Benchmark for C3H14AgClN6OS3 (P-1)

Volume. Calculations give 10.82 Å³/atom with r²SCAN+rVV10. Experiment gives 11.14 Å³/atom (100 K, diffraction).